First-principles data

When monoclinic KCd11(CN2)12 [C2/m, #12] is calculated with B3LYP, the volume is 14 Å^3/atom.
When trigonal LaMgNi2Ge2 [P-3m1, #164] is calculated with r2SCAN meta-GGA, the density is 6.68 g/cm³, the energy relative to competing phases is 15 meV atom⁻¹, the E_coh is 4.40 eV/atom and the D(E_F) is 0.63 per eV per atom.
When monoclinic Bi4V2O11 [P21/c, #14] is calculated with r2SCAN meta-GGA, the density is 7.53 g/cm³ and the E_coh is 4.81 eV/atom.
When the (001) surface of Ra3Er2O5Br2 [I4/mmm] is calculated with r2SCAN meta-GGA (remark: 4f levels left out), the semilocal EA is 1.60 eV and the IE (semilocal DFT) is 6.10 eV.
When trigonal V5Au [P-3c1, #165] is calculated with r2SCAN meta-GGA, the density is 8.94 g/cm³, the energy relative to competing phases is -34 meV atom⁻¹, the E_coh is 4.59 eV/atom and the D(E_F) is 0.76 per eV per atom.
We ran r2SCAN meta-GGA on monoclinic In7V8WO32 [C2/m, #12] and found that its bulk modulus is 89 GPa.
When tetragonal Mg3BeSe4 [I-42m, #121] is calculated with HSE06+D3, the calculated band-gap energy is 3.9 eV.
We ran r2SCAN meta-GGA on Er5NiS4 [I4/m] and found that its density is 8.27 g/cm³, its energy relative to competing phases is 29 meV atom⁻¹ and its D(E_F) is 0.58 per eV per atom.
When hexagonal PrMg2Cu9 [P63/mmc, #194] is calculated with r2SCAN meta-GGA, the density is 7.21 g/cm³, the energy relative to competing phases is -14 meV atom⁻¹ and the D(E_F) is 0.37 per eV per atom.
We ran r2SCAN meta-GGA on monoclinic Na2ZnO2 [P21/c, #14] and found that its formation energy from the elements is -1.6 eV/atom. In the lab, Na2ZnO2 (phase not stated) shows a formation enthalpy of -188 kcal/mol (298 K).
When B1 MgSe is calculated with r2SCAN+rVV10, the calculated band-gap energy is 2.4 eV. Measurements on MgSe (zincblende, F-43m) find a band gap of 4.0 eV.
We ran r2SCAN+U on orthorhombic ScCrO3 [Pnma, #62] and found that its maximum on-site magnetic moment is 2.36 μ_B, its magnetic polarization J is 0.00 T and its energetic preference for ferromagnetism over the lowest-lying alternative ordering is -14 meV per magnetic atom. In experiments on it, the ordered moment is 2.7 μB (for Cr, 1.5 K, neutron powder diffraction).